Longitudinal speed of sound: theory against experiment

α-U. Calculations give 4.035 km/s with PBEsol+SOC, 4.052 km/s with DFT-PBEsol, 3.752 km/s with BEEF-vdW, 4 km/s with DFT-r2SCAN and 4.122 km/s with MACE-MPA-0 (machine-learned potential). Experiment gives 3370 m/s, or 3.37 km/s (α) and 3400 m/s, or 3.4 km/s (typical value).

dhcp Pr. Calculations give 2.88 km/s with DFT-r2SCAN. Measurements give 2.66 km/s (298 K).

Ca3Al2Si3O12 garnet. Calculations give 8.96 km/s with DFT-PBE, 9.09 km/s with DFT-PBEsol, 9.15 km/s with optB86b-vdW, 9.36 km/s with DFT-r2SCAN, 9.29 km/s with DFT (LDA), 9.41 km/s with r2SCAN+D4, 8.97 km/s with BEEF-vdW and 9.16 km/s with vdW-DF3-opt2. Measurements give 9.31 km/s (grossular (garnet)).

Fe3S (I-4). Calculations give 5.25 km/s with DFT-r2SCAN. Measurements give 5.482 km/s (tetragonal, magnetic, powder, 300 K, NRIXS with equation of state).

Ta2AlC MAX phase. Calculations give 5.011 km/s with PET-MAD-S 1.6 (machine-learned potential), 5.71 km/s with DFT-r2SCAN, 5.691 km/s with DFT-HSE06 and 5.693 km/s with DFT-PBEsol. In the lab it is 5350 m/s, or 5.35 km/s (211 MAX phase).

α-Co2SiO4. Calculations give 6.82 km/s with DFT (LDA), 6.64 km/s with DFT-PBEsol, 7.02 km/s with DFT-r2SCAN, 7.08 km/s with r2SCAN+rVV10, 7.02 km/s with r2SCAN+D4, 7.01 km/s with r2SCAN+U and 6.59 km/s with PBE+U. Experiment gives 7.004 km/s (olivine, single crystal, 298 K, Hill average of single-crystal constants, resonance) and 7 km/s (300 K, isotropic average from elastic moduli).

zinc-blende InAs (F-43m). Calculations give 4.12 km/s with DFT (LDA), 4.16 km/s with DFT-r2SCAN, 3.974 km/s with PET-OMat-S (machine-learned potential), 4.19 km/s with r2SCAN+rVV10, 3.929 km/s with DFT-PBE, 3.99 km/s with revPBE+D3, 3.96 km/s with optB86b-vdW and 4.037 km/s with DFT-PBEsol. Experiment gives 4.28 km/s, 4.2 km/s and 4.35 km/s.

rutile SnO2. Calculations give 6.49 km/s with BEEF-vdW, 6.69 km/s with vdW-DF-cx, 6.629 km/s with MACE-MPA-0+D3(BJ) (machine-learned potential), 6.397 km/s with SevenNet-0 (machine-learned potential), 6.546 km/s with DFT-PBE, 6.718 km/s with DFT (LDA), 7.01 km/s with DFT-r2SCAN and 6.711 km/s with DFT-PBEsol. Measurements give 6.95 km/s (cassiterite), 7.02 km/s (rutile), 7.046 km/s (single crystal, Voigt-Reuss-Hill average of ultrasonic elastic constants) and 6.91 km/s (polycrystal, ultrasonic).